Computed values

According to r2SCAN, RuIr4Ni (space group Amm2, No. 38) has a theoretical band gap of 0.00 eV.
At the SCAN0 level, AuRhO2 (space group R-3m) (+3.6% shear strain between [1-100] and [0001]) shows a theoretical band gap of 2.56 eV.
According to HSE06, AuBiTe (space group C2/c, No. 15) (+2.4% biaxial strain in the (001) plane) has a theoretical band gap of 0.52 eV.
At the HSE06 level, LiCaLuF6 (space group P3, No. 143) shows a theoretical band gap of 10.31 eV.
According to LDA, BiIn2ScTe6 (space group Cm, No. 8) (remark: doubtful: the gap is so narrow that the bands may be crossed or inverted) has a theoretical band gap of 0.04 eV.
According to GAM, Hf4Co2NiPd (space group Pmm2) has a theoretical band gap of 0.00 eV.
At the r2SCAN+SOC level, La2Ni4Sb2CN (space group C2/m, No. 12) (+0.75% uniaxial strain along [010]) shows a theoretical band gap of 0.00 eV.
According to HSE06, ordered CsCaP0.5As0.5 (space group P4mm, No. 99) (on the lattice of Cs2Sr2PAs) has a theoretical band gap of 1.77 eV.
At the rSCAN level, zinc-blende Si0.5Ge0.5 shows a theoretical band gap of 0.78 eV. In experiments on Si0.5Ge0.5 (alloy, amorphous), the optical gap is 1.43 eV (film, hydrogenated a-Si,Ge:H, about 50 at.% Ge, magnetron sputtered, Tauc plot).
According to PBEsol, Cs3Cl2Br (space group P-6m2) has a theoretical band gap of 4.46 eV.
At the r2SCAN level, W2Ru4IrPt (space group P1, No. 1) shows a theoretical band gap of 0.00 eV.
According to PBEsol, V4ZnAlC2 (space group P-6m2) has a theoretical band gap of 0.00 eV.
At the DD-PBE0 level, ordered Ga0.625Al0.375Sb (space group Amm2, No. 38) shows a theoretical band gap of 0.68 eV.
At the PBEsol+DMFT level, Cr3AgS8 (space group C2/m, No. 12) shows a theoretical band gap of 0.00 eV.
According to PBEsol, Ca2NbN3 (space group C2/c, No. 15) (-1% biaxial strain in the (010) plane) has a theoretical band gap of 2.19 eV.
At the r2SCAN+D3(BJ) level, SrBi2S4 (space group R-3m, No. 166) (R-3m order with 40% unlike pairs) shows a theoretical band gap of 1.42 eV.
At the PBEsol level, L21 UNi2In shows a theoretical band gap of 0.00 eV. In experiments on it, the band gap is 0 eV (MnCu2Al type, a metal, no gap).
At the HSE06 level, potassium thiogallate (space group I-42d, No. 122) shows a theoretical band gap of 3.77 eV.
According to HSE06, CdZn3GeO6 (space group R3m) (on the lattice of CdZn3SnO6) has a theoretical band gap of 1.21 eV.
At the HSE06 level, KBa2O6Br (space group R-3) shows a theoretical band gap of 3.72 eV.
According to PBEsol, MoRu4Ge3 (space group I4/mmm, No. 139) has a theoretical band gap of 0.00 eV.
According to HSE06, AuZnGa2 (space group Cmcm, No. 63) (on the lattice of CuZnGa2) has a theoretical band gap of 0.00 eV.
According to HSE12s, MnGe (space group P6/mmm) (spins ferromagnetic) has a theoretical band gap of 0.00 eV. Measurements on MnGe (P213) find a band gap of 0 eV (a metal, no gap).
According to WC, TlAu2BiCl6 (space group R-3, No. 148) has a theoretical band gap of 2.09 eV.